rhombohedral MnCr2SiSe6 (No. 146) | HSE06 | max. atomic spin moment ms 4.532 μB
trigonal Sr3HfMn2O9 (No. 164) | PBEsol | max. atomic spin moment ms 2.537 μB
rhombohedral NaFeBi2O6 (No. 146) | HSE06 | max. atomic spin moment ms 4.189 μB
rhombohedral CrAs2Se6 (No. 146) | HSE06 | max. atomic spin moment ms 3.030 μB
Rb2UBr6 (Fm-3m), +1.5% biaxial strain in the (001) plane | r2SCAN | max. atomic spin moment ms 2.135 μB | strain energy 0.738 meV/atom | mean in-plane stress σ∥ (positive = tensile) 0.229 GPa
tetragonal Sc4IrCo (No. 123) | PBEsol+SOC | max. atomic spin moment ms 0.662 μB | max. abs. orbital moment on a single atom 0.029 μB
MgVO3 (Cmcm), -2% biaxial strain in the (010) plane | OFR2 | max. atomic spin moment ms 0.987 μB | median of the optical transition energies 6.920 eV
AgErS2 (R-3m) | HSE06 | max. atomic spin moment ms 2.959 μB
O (P42/mnm), at 1.5 GPa | PBEsol+D3 | max. atomic spin moment ms 0.624 μB
rhombohedral Mn2V3AlS8 (No. 166), in the unit cell of Mn2Cr3AlS8 | r2SCAN | max. atomic spin moment ms 4.212 μB
Mg2MnN3 (P-1), -3% uniaxial strain along [001], other dimensions held | r2SCAN | max. atomic spin moment ms 1.350 μB
tetragonal KGdTe4 (No. 125) | r2SCANh | max. atomic spin moment ms 7.114 μB
C12H12Br2Cl2CuN2 (P-1), +1.5% biaxial strain in the (001) plane | HSE06+D3 | max. atomic spin moment ms 0.584 μB
BaMn2NP (Cmcm), at 2.5 GPa | mBEEF (remark: not the ground state; doubtful: the result may owe much to the strain of another method's geometry) | max. atomic spin moment ms 2.497 μB
rhombohedral Mn2O3 (No. 148), -1% equibiaxial strain in (0001) | SCAN+rVV10 | max. atomic spin moment ms 4.642 μB [measured: unstrained Mn2O3 (Pbca): ordered moment = 4.2 μB (for Mn, 2 K, neutron powder diffraction)]
spinel Ni2GeO4 | mBEEF | max. atomic spin moment ms 1.669 μB | median of the optical transition energies 7.899 eV [measured: ordered moment = 2.2 μB (cubic, for Ni, 4.2 K)]
orthorhombic HfZrMoTiO8 (No. 16), +0.8% strain applied along the [010] axis | PBEsol | max. atomic spin moment ms 1.102 μB | strain energy 0.612 meV/atom | uniaxial stress σ (positive in tension) 2.293 GPa
tetragonal Zr2FePd (No. 123), spin spiral, turn angle 120° | LDA (remark: doubtful) | max. atomic spin moment ms 0.000 μB | energy difference E − E(ferromagnetic start) 15.42 meV per Fe atom
rhombohedral Mg2MoInO6 (No. 146), +2% equibiaxial strain in (0001) | PBEsol | max. atomic spin moment ms 0.468 μB | strain energy 7.663 meV/atom | mean in-plane stress σ∥ (positive = tensile) 5.816 GPa
K2MnF5 (P4/mmm) | PBEsol+SOC (remark: not the ground state) | max. atomic spin moment ms 3.642 μB | max. abs. orbital moment on a single atom 0.028 μB
cubic CuCr4AlSe8 (No. 216), ε = +2% along [110], all other strain components zero | PBEsol | max. atomic spin moment ms 2.773 μB | strain energy 2.812 meV/atom | uniaxial stress σ (positive in tension) 2.524 GPa
tetragonal MgRuO4 (No. 88) | HSE06 | max. atomic spin moment ms 1.180 μB
triclinic C12H36Cl12O6S6Tc3 (No. 2), at 3 gigapascals | rVV10 | max. atomic spin moment ms 2.108 μB
rhombohedral LaFeO3 (No. 167), +−+− spin arrangement | WC (remark: doubtful) | max. atomic spin moment ms 3.694 μB | energy difference E − E(ferromagnetic start) 114.5 meV per Fe atom [measured: LaFeO3 (Pnma): ordered moment = 4.6 μB (for Fe)]